tetragonal C2 Hf1 Nb1 [I4<sub>1</sub>/amd, No. 141] by PBEsol (remark: without LO-TO splitting) -> highest zone-center phonon frequency 622 cm-1
B1 KBr by PBEsol (remark: without LO-TO splitting) -> highest zone-center phonon frequency 115 cm-1; vs lab value: KBr (Fm-3m): highest zone-centre phonon = 115 cm⁻¹ (film, far-infrared transmission)
GaBP2 [P-4m2] by PBEsol (remark: without LO-TO splitting) -> highest zone-center phonon frequency 676 cm-1
fluorite-type CuAl<sub>2</sub> by PET-OMAD-S (machine-learned potential) (remark: without LO-TO splitting) -> highest zone-center phonon frequency 283 cm-1
cubic Cd1 Y1 [Pm-3m, No. 221] by PET-OMAD-S (machine-learned potential) (remark: without LO-TO splitting) -> highest zone-center phonon frequency 127 cm-1
rhombohedral K1 Te2 Y1 [R-3m, No. 166] by PBEsol (remark: without LO-TO splitting) -> highest zone-center phonon frequency 182 cm-1
trigonal Al1 B1 N1 P1 [P3m1, No. 156] by PET-OMAD-S (machine-learned potential) (remark: without LO-TO splitting) -> highest zone-center phonon frequency 824 cm-1
tetragonal Ge2 Mo1 Ti1 [P4mm, No. 99] by PBEsol (remark: without LO-TO splitting) -> highest zone-center phonon frequency 343 cm-1
hexagonal N2 Nb1 Ti1 [P-6m2, No. 187] by MACE-MPA-0 (machine-learned potential) (remark: without LO-TO splitting) -> highest zone-center phonon frequency 559 cm-1
rocksalt ZrC [Fm-3m, No. 225], at a pressure of 6 GPa by PBE (remark: without LO-TO splitting) -> highest zone-center phonon frequency 441 cm-1; vs lab value: ZrC (Fm-3m) at ambient pressure: zone-centre TO phonon = 13 THz (zone-centre optical mode, TO and LO not distinguished)
ceria (CeO<sub>2</sub>), at a pressure of 4 GPa by PBEsol (remark: without LO-TO splitting) -> highest zone-center phonon frequency 449 cm-1; vs lab value: CeO2 (cubic fluorite, Fm-3m) at ambient pressure: highest zone-centre phonon = 464 cm⁻¹ (ceramic, 300 K, Raman scattering)
fluorite CdF2 [Fm-3m] by PBEsol (remark: without LO-TO splitting) -> highest zone-center phonon frequency 303 cm-1; vs lab value: highest zone-centre phonon = 315 cm⁻¹ (300 K, Raman scattering)